orthorhombic MgLaNO in Pmc21, #26, neutral nitrogen vacancy, 32-atom cell, chemical potentials of the pure elements; BLYP (remark: doubtful: it includes the strain energy of another functional's geometry); formation energy: 2.84 eV
tetragonal La2RhPt3Si4 in P-4m2, #115, nickel-for-silicon substitution (site 3 of 3), 25% Ni doping; DFT (PBEsol) (remark: doubtful: the average over energy may be far from the value at the Fermi level itself, and can even change the other way); density of states within about 0.4 eV of the Fermi level: 0.575 states/eV per atom
rhombohedral CrS2 in R3m, #160, chlorine-for-sulfur substitution (site 1 of 2), 1/32 substitution; r²SCAN+D3(BJ) (remark: doubtful: the moment doesn't fit the electron count, so bands are partly filled on this k-mesh); net spin moment of the cell: 1.246 μB; largest spin moment on one atom: 2.292 μB
tetragonal SrTiO3 in I4/mcm, #140, magnesium-for-titanium substitution, 1/8 substitution; DFT (PBEsol); calculated widest gap near the Fermi level: 1.922 eV; calculated gap between filled and empty levels: 0.000 eV [measured: undoped SrTiO3 (perovskite, I4/mcm): band gap 3.26 eV (single crystal, 3 K, optical absorption)]
orthorhombic MgPt7Ge2Bi2 in Fmmm, #69, gallium-for-germanium substitution, 1/4 substitution; hybrid DFT (HSE06); substitution energy: 0.25 eV
orthorhombic Ag7AuAl6 in Amm2, #38; DFT (r2SCAN); volume: 16.3 Å³ per atom
monoclinic CdSnZn2Te4 in C2/m, #12; DFT (r2SCAN); formation energy: -0.29 eV per atom
tetragonal Cs2TeI4 in I4/mmm, #139; hybrid DFT (HSE06); volume: 55.6 Å³ per atom
monoclinic Hf4Mn2Fe5Co in C2/m, #12; hybrid DFT (HSE06); net magnetic moment: 1.27 μB per atom
tetragonal CaMoO4 in I41/amd, #141; hybrid DFT (HSE06); calculated band gap: 5.43 eV [measured: CaMoO4 (tetragonal scheelite, I41/a): band gap 4.5 eV (single crystal, optical absorption)]
triclinic Hf2Nb2Ta3TiC8 in P1, #1; r²SCAN+SOC (remark: doubtful: it includes the strain energy of another functional's geometry); formation energy: -0.89 eV per atom
monoclinic ordered Mg0.125Cd0.375Hg0.5Te in Pm, #6, zinc-for-mercury substitution (site 1 of 4), 1/8 substitution; hybrid DFT (HSE06); calculated widest gap near the Fermi level: 0.953 eV; calculated gap between filled and empty levels: 0.953 eV
orthorhombic MgTa2S4 in Pnnm, #58; PET-MAD-S 1.6+D3(BJ) (machine-learned potential); volume: 17.7 Å³ per atom
tetragonal KNa2AsS4 in I-42m, #121, neutral arsenic-on-sodium antisite, 32-atom cell, chemical potentials of the pure elements; SevenNet-l3i5 (machine-learned potential); formation energy: 2.46 eV
In2TaNbO8 in P2; evGW0@r²SCAN; calculated band gap: 5.27 eV
monoclinic BeAg2SiTe2Se2 in C2, #5; DFT (PBEsol); bulk modulus: 57 GPa